BeICl (C2/m) by r²SCAN+rVV10 → mean atomic volume 30.3 Å³/atom
SrCaPb (Pnma) by r²SCAN+rVV10 → mean atomic volume 35.1 Å³/atom; vs experiment: volume = 35.84 Å³/atom (diffraction)
CaHo3Ni4B16 (I4mm) by DFT-r2SCAN → formation energy from the elements -0.60 eV/atom
KLaSnSe3 (Pnma) by DFT-HSE06 → mean atomic volume 32.2 Å³/atom
lithium zinc phosphide (F-43m) by DFT-HSE06 → computed smallest valence-to-conduction band separation at the same k-point 2.57 eV
Tl4O (P-3m1) by r²SCAN+rVV10 → magnetization M 0.00 Bohr magnetons per atom
PtGaAl (P4/nmm) by DFT-r2SCAN → density 9.36 g/cm³, E_compound − E_competing phases 1 meV/atom, E_coh per atom 4.85 eV/atom, DOS(EF) 0.36 per eV per atom
ordered Cs0.5Rb0.5CdF3 (P4/mmm) by r²SCAN+rVV10 → computed bandgap 4.03 eV
PbAlO(BO3) (Pnma), temperature: 300 by Boltzmann equation in r²SCAN → average lattice thermal conductivity at 300 K from the Boltzmann transport equation with r2SCAN 5.10 W/m·K, worst-direction phonon thermal conductivity kph at 300 K (Boltzmann transport, r2SCAN) 4.29 W/m·K, κL anisotropy (max/min) at 300 K from the r²SCAN phonon BTE 1.50, mean phonon Γ/ω (r2SCAN, 300 K) 1.7 %, r2SCAN coherence fraction κC/(κP + κC) at 300 K 8 %
ZrNCl (R-3m) by G0W0 from r²SCAN → smallest vertical quasi-particle gap at the G₀W₀ level with an r²SCAN reference 3.28 eV, lowest direct bandgap relative to the fundamental bandgap (one-shot GW from r2SCAN) 0.33 eV; vs experiment: smallest direct gap = 3.4 eV (at an unstated temperature, by optical absorption)
NaNb2O4Br3 (Cmm2) by rev-vdW-DF2 → formation energy from the elements -2.06 eV/atom
V3AsN (Cmcm) by r²SCAN+rVV10 → formation energy from the elements -0.90 eV/atom
LiCuTi2O3 (P4/mmm) by DFT-r2SCAN → signed spin polarisation of the current (majority +, minority −) 0.0 %, ħω_p (minimum over directions) 3.30 eV, maximum plasma frequency over all directions 4.73 eV, resistivity–mean free path product 13.1 10⁻¹⁶ Ω m², ρλ along the best axis 11.6 10⁻¹⁶ Ω m², product of bulk resistivity and mean free path along the least favourable axis 17.5 10⁻¹⁶ Ω m²
BeZnH4 (C2221) by r²SCAN+rVV10 → mean atomic volume 9.1 Å³/atom
potassium cyanate (Pnma) by DFT-r2SCAN → computed smallest valence-to-conduction band separation at the same k-point 4.95 eV
Y2Mg4Cd2Te (I4/mmm) by DFT-r2SCAN (remark: the magnetic order is undecided) → maximum on-site magnetic moment 0.36 Bohr magnetons, magnetization 0.07 T, magnitude of the spin polarisation P at the Fermi energy 17 %, energy gain of the FM state over the most stable alternative spin configuration 1 meV per magnetic atom